Calculated properties

We ran PBEsol on ordered In$_{0.2}$Ga$_{0.8}$P$_{0.2}$As$_{0.8}$ (R3m, rhombohedral) and found that its ΔH$_f$ is -0.28 eV/atom. We ran PET-OMat-S (machine-learned potential) on MnRh2S4 (Fd-3m) and found that its ΔH$_f$ is -0.53 eV/atom. When ordered Fe$_2$NiAl$_{0.5}$Ga$_{0.5}$ (P$\bar{4}$m2, tetragonal) is calculated with r²SCAN, the ΔH$_f$ is -0.24 eV/atom. When In$_2$S$_2$Se (R$\bar{3}$m, rhombohedral) is calculated with rev-vdW-DF2, the ΔH$_f$ is -0.58 eV/atom. When Ca$_4$HgTe$_4$S (Immm, orthorhombic) is calculated with r²SCAN, the ΔH$_f$ is -1.56 eV/atom. When Ba$_2$UMnS$_6$ (Fm$\bar{3}$m, cubic) is calculated with r²SCAN, the ΔH$_f$ is -1.83 eV/atom. We ran RPA@r²SCAN on In$_2$CN$_2$O$_2$ (P$\bar{3}$m1, trigonal) (remark: doubtful: it includes the strain energy of another functional's geometry) and found that its ΔH$_f$ is -0.77 eV/atom. When Cd$_3$Be$_2$STe$_4$ (Cm, monoclinic) is calculated with r²SCAN+rVV10 (remark: doubtful: it includes the strain energy of another functional's geometry), the ΔH$_f$ is -0.53 eV/atom. We ran optB88-vdW on Ir$_2$Cu$_2$Al$_3$ (I4mm, tetragonal) (remark: doubtful: it includes the strain energy of another functional's geometry) and found that its ΔH$_f$ is -0.52 eV/atom. We ran MACE-MPA-0 (machine-learned potential) on cubic lead titanium oxide (Pm$\bar{3}$m, cubic) and found that its ΔH$_f$ is -2.43 eV/atom. As measured, PbTiO3 (P4mm) has a formation enthalpy of -1191 kJ/mol, or -2.468 eV/atom (single crystal, 298 K, Knudsen effusion mass spectrometry with DSC heat capacities). We ran r²SCAN on Cs$_2$MoF$_6$ (P$\bar{3}$m1, trigonal) and found that its ΔH$_f$ is -3.00 eV/atom. When Tl$_3$Bi$_3$Te$_5$Se (Cm, monoclinic) is calculated with PET-OMAD-S (machine-learned potential), the ΔH$_f$ is -0.28 eV/atom.